First-principles data

MoWTiC2 (R3m) by PET-MAD-S 1.6 (machine-learned potential) => Hill shear modulus 104.8 GPa, Young's modulus E in the Hill approximation 274.9 GPa, elastic constant C11 389.6 GPa, elastic constant C12 128.3 GPa, elastic constant C13 189.1 GPa, elastic constant C33 405.4 GPa
delafossite CuScO2 (R-3m) by GGA-PBEsol => a 3.201 angstrom, lattice parameter c 16.96 angstrom, crystal density 4.651 g/cm³, ⟨dNN⟩ 1.889 angstrom [measured: a = 3.223, c = 17.071 Å (3-layer polytype, powder X-ray diffraction)]
B2 RuAl (Pm-3m), -1.5% biaxial strain in the (111) plane by r²SCAN => density of states within about 0.2 eV of the Fermi energy 0.735 states/eV per atom, avg. Fermi velocity vF 5.912 10⁵ m/s, Drude plasma energy ħω_p averaged over directions 8.181 eV, Drude ħω_p (ab-plane component) 8.250 eV, free-carrier plasma energy in the c direction 8.040 eV, product of resistivity and electron mean free path, averaged over directions 5.485 10⁻¹⁶ Ω m²
Lu (P63/mmc), +2% uniaxial strain along [0001], other dimensions held by WC => density of states within about 0.2 eV of the Fermi energy 1.679 states/eV per atom, avg. Fermi velocity vF 3.136 10⁵ m/s